{"compound": "NbC2", "space_group": "P6/mmm", "system": "on the lattice of NbB2", "method": "r2SCAN", "electronic DOS in a window of about ±0.2 eV centered on the Fermi energy [states/eV per atom]": 0.494, "mean Fermi velocity ⟨vF⟩ [10⁵ m/s]": 7.798}
{"compound": "CaGe", "space_group": "Cmcm", "method": "PBE", "electronic DOS in a window of about ±0.2 eV centered on the Fermi energy [states/eV per atom]": 0.429, "mean Fermi velocity ⟨vF⟩ [10⁵ m/s]": 4.311}
{"compound": "A15 Nb3Sb", "system": "-1.2% axial strain in the [001] direction", "method": "PBEsol", "remark": "doubtful", "electronic DOS in a window of about ±0.2 eV centered on the Fermi energy [states/eV per atom]": 0.479}
{"compound": "IrRu", "space_group": "P4/mmm, no. 123", "method": "r2SCAN", "electronic DOS in a window of about ±0.2 eV centered on the Fermi energy [states/eV per atom]": 0.868, "Hill-averaged shear modulus GH [GPa]": 241.8, "Young's modulus (Voigt–Reuss–Hill average) [GPa]": 592.6, "elastic tensor component C11 [GPa]": 720.9, "elastic tensor component C12 [GPa]": 127.8, "elastic tensor component C13 [GPa]": 234.5}
{"compound": "InBNAs", "space_group": "R3m, no. 160", "method": "PBEsol", "remark": "doubtful", "electronic DOS in a window of about ±0.2 eV centered on the Fermi energy [states/eV per atom]": 0.187}
{"compound": "CsCl-type FeTi", "method": "PBEsol", "electronic DOS in a window of about ±0.2 eV centered on the Fermi energy [states/eV per atom]": 0.312, "mean Fermi velocity ⟨vF⟩ [10⁵ m/s]": 4.043, "Hill-averaged shear modulus GH [GPa]": 101.7, "Young's modulus (Voigt–Reuss–Hill average) [GPa]": 262.9, "elastic tensor component C11 [GPa]": 416.5, "elastic tensor component C12 [GPa]": 107.6, "measured": "C11 310 GPa (B2 (CsCl type), ultrasonic resonance and velocity), C12 86 GPa (B2 (CsCl type), ultrasonic resonance and velocity)"}
{"compound": "beta-molybdenum monoboride", "space_group": "Cmcm, no. 63", "method": "PBEsol", "electronic DOS in a window of about ±0.2 eV centered on the Fermi energy [states/eV per atom]": 0.450, "mean Fermi velocity ⟨vF⟩ [10⁵ m/s]": 5.744, "Drude plasma energy ħω_p averaged over directions [eV]": 6.847, "⟨ρλ⟩ (orientational average) [10⁻¹⁶ Ω m²]": 7.088}
{"compound": "Al2PbC2", "space_group": "P-3m1, no. 164", "method": "r2SCAN", "electronic DOS in a window of about ±0.2 eV centered on the Fermi energy [states/eV per atom]": 0.213}
{"compound": "CSi5", "space_group": "I-4m2, no. 119", "method": "PBE", "remark": "doubtful", "electronic DOS in a window of about ±0.2 eV centered on the Fermi energy [states/eV per atom]": 0.051}
{"compound": "rock-salt ZrC", "space_group": "Fm-3m", "method": "r2SCAN", "electronic DOS in a window of about ±0.2 eV centered on the Fermi energy [states/eV per atom]": 0.134, "Drude plasma energy ħω_p averaged over directions [eV]": 3.222, "⟨ρλ⟩ (orientational average) [10⁻¹⁶ Ω m²]": 32.20}
{"compound": "Mo3Ge", "space_group": "Pm-3n", "system": "on the lattice of V3Ge", "method": "TPSS", "remark": "doubtful", "electronic DOS in a window of about ±0.2 eV centered on the Fermi energy [states/eV per atom]": 0.354}
{"compound": "delafossite CoPtO2", "method": "PBE+U", "electronic DOS in a window of about ±0.2 eV centered on the Fermi energy [states/eV per atom]": 0.147}
{"compound": "D03 AlCu3", "system": "10 GPa", "method": "PBE", "electronic DOS in a window of about ±0.2 eV centered on the Fermi energy [states/eV per atom]": 0.265, "mean Fermi velocity ⟨vF⟩ [10⁵ m/s]": 11.80}
{"compound": "TiAl3", "space_group": "Cmmm", "system": "on the lattice of CuAl3", "method": "WC", "electronic DOS in a window of about ±0.2 eV centered on the Fermi energy [states/eV per atom]": 0.515, "mean Fermi velocity ⟨vF⟩ [10⁵ m/s]": 4.754}
{"compound": "InGaTe2", "space_group": "P4/mmm", "method": "PBEsol", "remark": "doubtful", "electronic DOS in a window of about ±0.2 eV centered on the Fermi energy [states/eV per atom]": 0.451, "mean Fermi velocity ⟨vF⟩ [10⁵ m/s]": 7.934}
{"compound": "MoAlB MAB phase", "space_group": "Cmcm", "method": "rev-vdW-DF2", "electronic DOS in a window of about ±0.2 eV centered on the Fermi energy [states/eV per atom]": 0.233}